DFT results

With PBEsol, we obtain for Sr2GeMnO6 (P-3m1, No. 164) (remark: not the ground state) a magnetic moment per atom of 0.30 μB/atom.
With PBE+U, we obtain for RbKCo2F8 (Pmmn) a magnetic moment per atom of 0.00 μB/atom.
With r2SCAN, we obtain for Pb2TiRuO6 (Pmm2, No. 25) (-1.6% biaxial strain in the (001) plane) a magnetic moment per atom of 0.20 μB/atom.
With PBEsol, we obtain for L10 MnPd a magnetic moment per atom of 0.00 μB/atom.
With PBE, we obtain for Mn3Co3Pt2 (P4mm, No. 99) (+2% biaxial strain in the (001) plane, other dimensions held) (remark: not the ground state) a magnetic moment per atom of 2.15 μB/atom.
With HSEsol, we obtain for LuScMn4O8 (C2/m, No. 12) (remark: not the ground state) a magnetic moment per atom of 1.29 μB/atom.
Calculations on Zn3Cr4O6F6 (I-43m, No. 217) with PBE+U yield a magnetic moment per atom of 0.63 μB/atom.
With PBEsol, we obtain for MnFeCoNi5 (Pmm2, No. 25) (+0.5% biaxial strain in the (001) plane) a magnetic moment per atom of 1.30 μB/atom.
Calculations on Gd2O2Se (P-3m1) with PBE yield a magnetic moment per atom of 2.80 μB/atom.
Calculations on MnAu (Pm-3m, No. 221) with PBE (remark: not the ground state) yield a magnetic moment per atom of 2.08 μB/atom.
Calculations on rutile VO2 (P42/mnm) with r²SCAN+D3(BJ)-ATM yield a magnetic moment per atom of 0.33 μB/atom.
Calculations on NiO (P4/nmm, No. 129) (on the lattice of SnO) with LDA+U yield a magnetic moment per atom of 0.66 μB/atom.
With r2SCAN, we obtain for Ni4VGeO8 (Imm2, No. 44) a magnetic moment per atom of 0.07 μB/atom.
With PBEsol, we obtain for PrPt4In (F-43m, No. 216) (+1.5% biaxial strain in the (001) plane, other dimensions held) a magnetic moment per atom of 0.33 μB/atom.
With r2SCAN, we obtain for MnVO3F2 (P21/m, No. 11) a magnetic moment per atom of 0.57 μB/atom.
With r2SCAN, we obtain for antiperovskite Fe3RhN (+1% biaxial strain in the (001) plane, other dimensions held) a magnetic moment per atom of 1.93 μB/atom. Measurements on unstrained Fe3RhN (Pm-3m) find a net moment of 1.66 μB/atom (from the saturation magnetisation).
With PBEsol, we obtain for Fe2Co3Au3 (P-4m2) a magnetic moment per atom of 1.37 μB/atom.
With PW91, we obtain for FeCo3 (P4/mmm, No. 123) (-1% biaxial strain in the (100) plane) a magnetic moment per atom of 1.86 μB/atom.
With PBE, we obtain for V3Re2C (P4132, No. 213) a magnetic moment per atom of 0.00 μB/atom.
With rVV10, we obtain for ReSbBr (P-6m2, No. 187) a magnetic moment per atom of 0.18 μB/atom.
Calculations on Cu2OSe (P-6m2, No. 187) (at 6 GPa) with PBE yield a magnetic moment per atom of 0.05 μB/atom.
Calculations on KCuVN2 (P-4m2) (-0.5% biaxial strain in the (001) plane) with LDA (remark: doubtful) yield a magnetic moment per atom of 0.03 μB/atom.
With LDA, we obtain for Ba2RuNbO6 (P4/mmm, No. 123) a magnetic moment per atom of 0.06 μB/atom.
Calculations on TiCrSb (P-62m) with rev-vdW-DF2 yield a magnetic moment per atom of 0.63 μB/atom.